DFT results

Crystal & Space group & System & Functional & Remark & Calculated band-gap energy [eV] & experimental value \\
\hline
NiPd$_2$Te$_2$ & Ibam & (010)-oriented surface, film thickness 16.9 Å & HSE06 & - & 0.00 & - \\
Mg$_4$SiGe$_3$P$_2$As$_6$ & P1 & - & PBEsol & - & 1.08 & - \\
Mg3InLa2PtLi & Cm & - & HSE06 & - & 0.00 & - \\
LaKS$_2$ & R-3m & (11-20)-oriented surface, film thickness 4.2 Å & GW (G0W0 from r2SCAN) & doubtful & 5.66 & LaKS2 (R-3m): band gap 3.82 eV (doped, band edge in photoluminescence excitation) \\
TlCNS & Pbcm & (010)-oriented surface, film thickness 16.7 Å & HSE06 & - & 2.85 & - \\
NiTaSi & F-43m & - & LDA & - & 0.00 & - \\
Mo$_4$W$_2$Nb$_3$ & P-3m1 & (10-10)-oriented surface, film thickness 15.5 Å & HISS & - & 0.00 & - \\
PbCa$_2$I$_6$ & P-31m & freestanding sheet, 2-layer slab & HISS+SOC & - & 3.58 & - \\
MoSi2-type Au2Al & I4/mmm & (100) surface, 11.7 Å film & vdW-DF-cx & - & 0.00 & bulk Au2Al (phase not stated): band gap 0 eV (metallic, no gap) \\
WSTe & Pmma & freestanding sheet, 2-layer slab & TASK & - & 1.44 & - \\
Al$_3$RhMg$_3$Si$_2$ & P-62m & (10-10)-oriented surface, film thickness 11.6 Å & HISS & - & 0.00 & - \\
Cu$_3$SrGe$_2$ & C2/m & - & vdW-DF3-opt2 & - & 0.00 & - \\